Simulation summary

r2SCAN+rVV10 run on hexagonal Ni3In2Bi (space group P6/mmm) finished: density of states within about 0.2 eV of the Fermi level = 0.643 states/eV per atom
WC run on trigonal HfNi2P2 (space group P-3m1) (remark: doubtful: the average over energy may be far from the value at the Fermi level itself, and can even change the other way) finished: density of states within about 0.2 eV of the Fermi level = 0.731 states/eV per atom
hybrid DFT (HSE06) run on cubic tungsten dinitride (WN2) (space group Fd-3m) finished: lowest optical phonon at the zone centre (negative if imaginary) = 78.96 cm⁻¹
DFT-LDA run on cubic magnesium iron hexahydride (Mg2FeH6) (space group Fm-3m), at 5 GPa finished: volume = 7 Å³ per atom; vs lab value: Mg2FeH6 (Fm-3m) at ambient pressure: volume = 7.38 Å³/atom (diffraction)
PET-MAD-S 1.6 (machine-learned potential) run on monoclinic AlWN3 (space group P2_1/m) (remark: without LO-TO splitting) finished: highest zone-center phonon = 992 cm⁻¹
DFT (r2SCAN) run on trigonal CsNaCrCl6 (space group P312) finished: volume = 33 Å³ per atom
DFT (PBEsol) run on NaHf2N3 (space group P-3m1) finished: formation energy = -1.6 eV per atom
MS2 run on Pb3SeTe2 (space group C2/c) (remark: doubtful: it includes the strain energy of another functional's geometry) finished: formation energy = -0.4 eV per atom
mBEEF run on trigonal CaScAu2Pb2 (space group P-3m1) finished: volume = 24 Å³ per atom
hybrid DFT (HSE06) run on cubic MgScYAl (space group F-43m) finished: volume = 23 Å³ per atom
PBEsol+D3 run on CsRbKSb (space group F-43m) (remark: without LO-TO splitting) finished: highest zone-center phonon = 101 cm⁻¹
HSE12s run on tetragonal Hf2NbSb (space group P4/mmm) finished: density of states within about 0.2 eV of the Fermi level = 0.517 states/eV per atom, mean Fermi velocity = 4.976 10⁵ m/s